Simulation summary

| Crystal | Symmetry | System | Theory | Remark | Result | experimental value |
|---|---|---|---|---|---|---|
| Ga₃Al₄P₂As₅ | Cm | ε_biax = -3% in the (010) plane | HSE06@PBE | - | calculated lowest direct bandgap 1.929 eV | - |
| SiC | P3m1 | - | PBE | - | unit-cell parameter a 2.988 Å; unit-cell edge length c 16.61 Å; mass density 3.109 g cm⁻³; nearest-neighbor distance averaged over all atoms 1.847 Å; minimum pair distance r_min around Si sites 1.839 Å | SiC (α, P63mc): density = 3.214 g/cm³ |
| Sn₃As₄ | P6₃/m | - | PBE | - | E_f 0.15 eV atom⁻¹ | - |
| Mo₃Ag | P2/m | ε_[100] = +1.5%, uniaxial | RPBE | - | mean density of states in a window of roughly ±0.2 eV centred on E_F 0.778 states/eV per atom; energy relative to the unstrained structure 1.484 meV/atom; uniaxial stress σ (positive in tension) 1.795 GPa | - |
| monoclinic silver(I) carbonate | - | uniaxial [010] strain of -2.4%, laterally clamped | rVV10 | - | calculated lowest direct bandgap 1.193 eV | - |
| Sc₂TeSe | P3m1 | ε_biax = +1.6% in the (0001) plane | PBE+D3(BJ) | - | volume 24.3 A^3/atom | - |
| rosiaite-type strontium metaantimonate | - | - | PBE | - | direction-averaged hole mass m_h (harmonic mean) 3.663 m0 | - |
| TiMo₂NiSi₄ | Pm | ε_[100] = -1%, uniaxial | SevenNet-0 (machine-learned potential) | doubtful: it relaxed to a cell whose proportions differ from the given one's by over 8% | volume 13.7 A^3/atom | - |
| SnGeSe2 | R-3m | -0.5% biaxial strain in the (0001) plane | r2SCAN | - | calculated band gap E_g 0.00 eV | - |
| Hf₃Ta₃Al₂C₄ | P3m1 | - | r2SCAN | - | E_f -0.80 eV atom⁻¹ | - |
| Co | Fm-3m | - | LDA | - | mean density of states in a window of roughly ±0.2 eV centred on E_F 1.100 states/eV per atom; average electron speed at the Fermi level 3.919 10⁵ m/s; degree of spin polarisation around E_F -73.48 %; Hill shear modulus 122.4 GPa; E_Hill 318.0 GPa; second-order elastic constant C11 361.4 GPa | Young's modulus = 199.7 GPa (β (fcc), 298 K), C11 = 225 GPa (298 K); Co (P63/mmc): shear modulus = 75 GPa |
| La₂GeBr₂ | R3̄m | - | r²SCAN+rVV10 | - | volume 33.5 A^3/atom | - |